Calculated properties

* Hf$_2$VN$_3$ (P$\bar{3}$m1): r2SCAN density of states within about 0.4 eV of the Fermi level 0.449 states/eV per atom
* InGa$_3$Al$_2$N$_6$ (P$\bar{4}$m2), biaxially strained by +3% in the (001) plane: r2SCAN mean electronic relative permittivity 5.673
* CrN (P63/mmc): PBEsol volume 8 Å³ per atom [experimental value: CrN (Fm-3m): volume 8.92 Å³/atom (diffraction)]
* Ga$_7$Te$_{10}$ (R32), 4 GPa: r2SCAN mean electron effective mass 0.37 electron masses
* GaN (P6$_3$/mmc): PBEsol theoretical band gap 1.0 eV [experimental value: GaN (wurtzite, P63mc): band gap 3.4 eV (at Γ)]
* OsSb2 (Pnnm): PBE0 theoretical band gap 1.6 eV [experimental value: band gap 0.2 eV]
* HgBa2CuO4 (P4/mmm): LDA density of states within about 0.2 eV of the Fermi level 0.096 states/eV per atom
* Mo$_3$Sb$_7$ (Im$\bar{3}$m), +0.5% axial strain in the [111] direction: r2SCAN volume 22 Å³ per atom
* ordered TiSi$_{0.625}$Ge$_{0.375}$ (C2/m), biaxially strained by -2% in the (100) plane: PBE energy relative to the unstrained cell 7.603 meV/atom, mean in-plane stress, positive in tension -4.287 GPa
* TiO2 (Fm-3m), on the lattice of ZrO2: PW91 mean electron effective mass 0.99 electron masses [experimental value: unstrained TiO2 (anatase, I41/amd): electron mass 1 m_e (approximate)]
* InAlPAs (Pmm2): PET-MAD-S 1.6 (machine-learned potential) formation energy -0.5 eV per atom
* hexagonal close-packed Ni, biaxially strained by -1.6% in the (11$\bar{2}$0) plane: PBE net magnetic moment 0.6 μB per atom [experimental value: unstrained Ni (fcc, Fm-3m): saturation moment per atom 0.61 μB (298 K)]
* RuCo3Si8 (Cmmm): WC density of states within about 0.4 eV of the Fermi level 0.382 states/eV per atom
* gamma-CuI (F$\bar{4}$3m), input structure: Pc, No. 7: GFN1-xTB (tight binding) energy relative to the zinc blende structure 0.11 meV/atom
* Sr2RuSnO6 (I4/m): SCAN (remark: doubtful: it includes the strain energy of another functional's geometry) formation energy -2.2 eV per atom
* ordered Sc$_{0.25}$In$_{0.5}$Ga$_{0.25}$N (Cm), biaxially strained by -1.5% in the (001) plane: SevenNet-0 (machine-learned potential) volume 14 Å³ per atom